formula; symmetry; system; method; remark; average electronic part of the relative permittivity; orientationally averaged refractive index in the long-wavelength limit; experiment
anti-CdCl2-type cesium oxide; R3̄m; -3.6% biaxial strain in the (0001) plane; PBE+D3(BJ); -; 4.670; 2.161; -
wurtzite aluminum antimonide; P6₃mc; +2.4% biaxial strain in the (11-20) plane; DFT-PBE; doubtful; 12.33; 3.511; unstrained AlSb (F-43m): electronic permittivity 10.24, refractive index 3.4 (approximate)